DFT results

crystal	symmetry	functional	atomic volume [Å^3/atom]	experiment
Y$_{5}$MoWS$_{12}$	C2, No. 5	PBEsol	22.0	-
Mn6BSiGe	P-6	MACE-MPA-0 (machine-learned potential)	11.3	-
Ga2SeSTe	Cc	PBEsol	26.6	-
ZrSi$_{2}$	Cmcm, No. 63	PBEsol	16.3	volume 16.71 Å³/atom (diffraction)
Hf$_{4}$TiMoSi$_{4}$	P4/m, No. 83	r2SCAN	16.8	-
Hf2TaNbO8	Cmm2	SevenNet-l3i5 (machine-learned potential)	12.5	-
RhAl2	P-62m	r2SCAN	14.3	-
Heusler DyAg2In	-	PET-OMat-S (machine-learned potential)	21.3	volume 20.62 Å³/atom (diffraction)
PbTiAlSnO$_{6}$	Pm, No. 6	N12	12.2	-
Ba$_{2}$SiGeTe$_{6}$	P1, No. 1	r2SCAN	38.1	-
CoSbS	P21/c	MACE-MPA-0 (machine-learned potential)	16.8	CoSbS (Pmn21): volume 17.15 Å³/atom (diffraction)
Ni3PdSi4	I4mm	SevenNet-0 (machine-learned potential)	12.3	-
CaEuFe$_{4}$Si$_{4}$	Cmmm, No. 65	PET-OMat-S (machine-learned potential)	15.6	-
CsPSSe$_{2}$	Immm, No. 71	HSE06	35.9	-
LiZrCu3Au	R3m	MACE-MPA-0 (machine-learned potential)	15.4	-
Sc$_{2}$SbS	Pmmn, No. 59	r2SCAN	21.9	-
Be$_{2}$Zn$_{2}$Te$_{3}$Se	Pm, No. 6	PET-MAD-S 1.6+D3(BJ) (machine-learned potential)	23.6	-
Fe$_{3}$Al$_{2}$Ge	P6$_{3}$/mmc, No. 194	r2SCAN	13.0	-
BaRa2Al3Si3H3	R3	r2SCAN	22.1	-
KCaAs	P4/nmm, No. 129	HSE06	33.6	-
CaPtIn$_{6}$	P4/mmm, No. 123	r2SCAN	25.4	-
rocksalt TiO	-	r2SCAN	9.7	volume 9.89 Å³/atom (diffraction)
HfTiW$_{2}$O$_{8}$	Cm, No. 8	r2SCAN	12.9	-
UAs$_{2}$	P4/nmm, No. 129	MACE-MPA-0 (machine-learned potential)	21.2	volume 21.15 Å³/atom (diffraction)